formula; space group; case; theory; calculated lowest direct bandgap [eV]; expt.
BaVBiO6; P312; -; r²SCAN0+SOC; 3.380; -
beta-Ga2O3; -; uniaxial strain ε = +1% along [010]; evGW0@r²SCAN; 4.686; unstrained Ga2O3 (β, C2/m): smallest direct gap 4.9 eV (ARPES)
CsCdBiCl6; P312; on the lattice of TlCdBiCl6; LDA; 3.776; -
Be6S5O; P31m; +1.6% biaxial strain in the (0001) plane; LDA; 3.889; -
Bi4P2S3; P-3m1; lattice parameters set to Bi4As2S3 values; sX-LDA; 0.833; -
gamma-GaSe; -; -; LDA (VWN); 0.779; band gap 2.1 eV (Photoluminescence)
YAgS2; P212121; lattice parameters set to YAgSe2 values; r²SCAN; 2.504; -
Mg2SSe; R-3m; +1% (0001) biaxial strain, out-of-plane dimension fixed; GW (G0W0 from PBE); 4.007; -
CdZn3Se4; P-4m2; +1.5% biaxial strain in the (110) plane; PBEsol+U; 1.050; CdZn3Se4 (alloy, F-43m): band gap 2.46 eV (film, 15 K, photoluminescence)
GaAs; -; -; HSE06; 1.388; band gap 1.42 eV (300 K, bulk)
MgTe; R3m; at a pressure of 1 GPa; HSE06; 3.406; MgTe (zincblende, F-43m) at ambient pressure: band gap 3.4 eV (direct, low temperature)
MgHg2ZnS4; I-42m; -; HSE06; 1.827; -